First-principles data

Formula	Symmetry	Case	Method	Result	experimental value
ThSe2	Pnma, orthorhombic	-	rev-vdW-DF2	ρ 8.50 g/cc; decomposition energy (negative if stable) -70 meV per atom	density = 8.5 g/cm³
LiMnF4	P2_1/c, monoclinic	-	r2SCAN	largest local moment 3.20 Bohr magnetons; magnetization 0.00 T; energy of the lowest non-ferromagnetic order relative to the ferromagnetic state -1 meV per magnetic atom	-
Cs4Sn5	I4mm, tetragonal	-	HSE06	calculated direct band gap 0.43 eV	-
CsLiThSe3	Cmcm, orthorhombic	-	r2SCAN	atomic volume 32.1 A^3/atom	-
CaMgSi	P-62m, hexagonal	nonmagnetic calculation	r2SCAN	atomic volume 22.7 A^3/atom	CaMgSi (Pnma): volume = 22.68 Å³/atom (100 K, diffraction)
LuCrO3	Pnma, orthorhombic	-	HSE06	spin-alignment-induced bandgap narrowing in HSE06 0.31 eV; E_g (HSE06, FM) 4.15 eV	-
LaY3S4	I4/mmm, tetragonal	-	r2SCAN	ρ 4.98 g/cc; decomposition energy (negative if stable) 34 meV per atom; cohesive energy per atom 5.79 eV/atom; N(E_F) 0.47 per eV per atom	-
Mn3SeS2	Immm, orthorhombic	-	r2SCAN	largest local moment 4.32 Bohr magnetons; magnetization 0.00 T; energy of the lowest non-ferromagnetic order relative to the ferromagnetic state -110 meV per magnetic atom	-